First-principles data

1. galena (PbS) (space group Fm-3m): SevenNet-0 (machine-learned potential) cell volume per atom 27.1 A^3/atom; vs experiment: volume = 26.06 Å³/atom (250 K, diffraction)
2. orthorhombic ordered Zr0.5Ti0.5Si2(010) slab (space group Amm2), 7.2 Å film: PBEsol average nearest-neighbor distance ⟨dNN⟩ 2.490 Å, distance between the top and bottom atomic planes of the slab 5.934 Å, shortest nearest-neighbor distance 2.376 Å
3. TiPdSi2 (space group P21/m), (010) surface, 7.1 Å film: LDA (remark: doubtful: it includes the strain energy of another functional's geometry) surface energy per unit area 1.78 J/m2
4. orthorhombic Ti-Ta-W compound TiTaW (space group Imma), neutral W-on-Ta antisite defect, 36-atom cell, from the pure elements: PBEsol formation energy 0.43 eV
5. zinc-blende CdSe (space group F-43m), Ag substituting for Cd, 1 in 16: HSE06 computed max. energy gap near EF 1.072 eV, maximum atom-resolved spin moment 0.099 μB; vs experiment: undoped CdSe (sphalerite, F-43m): band gap = 1.7 eV (300 K, direct)
6. PtNiSi2 (space group Pmn21), Fe substituting for Pt, 25% Fe: PBE N(E) within ~0.4 eV of EF 0.314 states/eV per atom
7. WSeTe (space group P-6m2), Sb substituting for Se, 1 in 8: rev-vdW-DF2 energy of substitution 1.83 eV
8. rock salt titanium(III) nitride(001) slab, 10.5 Å film: PBE (remark: doubtful: it includes the strain energy of another functional's geometry) surface energy per unit area 1.31 J/m2